{"formula": "BaFe2Se3", "sg": "Pnma", "xc": "PBE0", "calculated band-gap energy [eV]": 2.68, "expt.": "band gap 0.25 eV (single crystal, 300 K, optical conductivity onset from reflectivity)"}
{"formula": "RuSe₂ (ruthenium selenide)", "sg": "Pa3̄", "xc": "LAK", "calculated band-gap energy [eV]": 1.05, "expt.": "band gap 0.9 eV"}
{"formula": "chalcopyrite ZnGeAs₂", "case": "at the r2SCAN geometry", "xc": "PBEsol with ACBN0's U's", "calculated band-gap energy [eV]": 0.63, "expt.": "band gap 1.15 eV (chalcopyrite, at Γ)"}
{"formula": "GdFe₃(BO₃)₄", "sg": "R32", "xc": "r²SCAN+rVV10", "calculated band-gap energy [eV]": 1.93}
{"formula": "La3CuGeSe7", "sg": "P63", "case": "on the r2SCAN+rVV10 structure", "xc": "r²SCAN0", "calculated band-gap energy [eV]": 3.02, "expt.": "band gap 2.0 eV (hexagonal, approximate value)"}
{"formula": "rock-salt PbTe", "case": "using the r2SCAN-rVV10 relaxed structure", "xc": "DFT-HSE06", "calculated band-gap energy [eV]": 1.16, "expt.": "band gap 0.31 eV (rock salt, 300 K)"}
{"formula": "alpha-Cs3Sb2Cl9", "sg": "P321", "case": "on the r2SCAN+rVV10 structure", "xc": "G0W0 from PBE", "calculated band-gap energy [eV]": 3.72, "expt.": "optical gap 2.86 eV (single crystal, 295 K, UV-vis absorption edge)"}
{"formula": "H4B2O4", "sg": "P21/c", "xc": "BLYP", "remark": "it relaxed far from the starting structure", "calculated band-gap energy [eV]": 5.07}
{"formula": "CsPbI₂Br", "sg": "Pnma", "case": "using the r2SCAN-rVV10 relaxed structure", "xc": "r²SCAN0", "calculated band-gap energy [eV]": 3.23}
{"formula": "vacancy-ordered double perovskite Cs₂TeBr₆", "xc": "HSEsol", "calculated band-gap energy [eV]": 2.59, "expt.": "optical gap 1.9 eV (powder, absorption edge)"}
{"formula": "In₄Te₃ (indium telluride)", "sg": "Pnnm", "case": "using the r2SCAN-rVV10 relaxed structure", "xc": "CAM-B3LYP", "calculated band-gap energy [eV]": 2.52, "expt.": "band gap 0.46 eV"}
{"formula": "InVO₄-III", "case": "at the r2SCAN geometry", "xc": "DD-RSH-CAM with spin-orbit coupling", "calculated band-gap energy [eV]": 6.37}
{"formula": "Ba₂InSbSe₅", "sg": "Cmc2₁", "case": "using the r2SCAN-rVV10 relaxed structure", "xc": "QSGW", "calculated band-gap energy [eV]": 2.08, "expt.": "band gap 1.92 eV (powder)"}
{"formula": "alpha-MgH₂", "case": "at the r2SCAN geometry", "xc": "evGW0", "calculated band-gap energy [eV]": 6.69}
{"formula": "Pb3O4", "sg": "P42/mbc", "case": "on the r2SCAN structure", "xc": "QSGW with the vertex", "calculated band-gap energy [eV]": 2.96, "expt.": "band gap 2.14 eV (red lead)"}
{"formula": "zero-dimensional perovskite Cs4PbBr6", "sg": "R-3c", "case": "on the r2SCAN+rVV10 structure", "xc": "G0W0 from HSE06", "calculated band-gap energy [eV]": 6.37, "expt.": "optical gap 3.94 eV (single crystal, 295 K, optical absorption)"}